| Formula | Space group | System | Theory | Computed band-gap energy [eV] | lab value |
|---|---|---|---|---|---|
| CdMoTeO6 (cadmium telluromolybdate) | P-421m | at the r2SCAN+rVV10 geometry | evGW0 | 5.26 | band gap = 3.59 eV (tetragonal) |
| Mg2EuSb2 | P-3m1 | - | HSEsol | 1.02 | - |
| Bi2PbS4 | Pnma | - | MS2 | 1.19 | - |
| Na5Al3F14 | P4/mnc | - | HSE06+D3 | 9.25 | - |
| CrC6O6 | Pnma | - | HSEsol | 5.05 | - |
| BiO(IO3) (bismuthyl iodate) | Pca21 | at the r2SCAN+rVV10 geometry | LC-ωPBE | 8.50 | optical gap = 3.2 eV (powder, indirect, hydrothermal 24 h, 30 nm crystallites, diffuse reflectance Tauc plot) |
| orthorhombic PdS2 | Pbca | - | hybrid DFT (HSE06) | 1.75 | band gap = 0.7 eV |
| diamond (carbon) | - | structure from r2SCAN relaxation | LC-ωPBE | 10.64 | band gap = 5.48 eV (diamond, 298 K) |